Computed values

stishovite (SiO2) [P42/mnm] by MACE-MPA-0 (machine-learned potential) -> average volume per atom 8 Å^3/atom; vs lab value: volume 7.77 Å³/atom (300 K, diffraction)
SrLa₃Mg₄ [#139] by vdW-DF-cx (remark: doubtful: it includes the strain energy of another functional's geometry) -> E − E(P4/mmm ordering) -4.703 meV per atom
BaFeSO₆ [#149] by PBEsol -> net magnetization 0.2 μB/atom
Hf₆GaN [#148] by HSE06 (remark: doubtful: it includes the strain energy of another functional's geometry) -> ΔE_f -0.6 eV per atom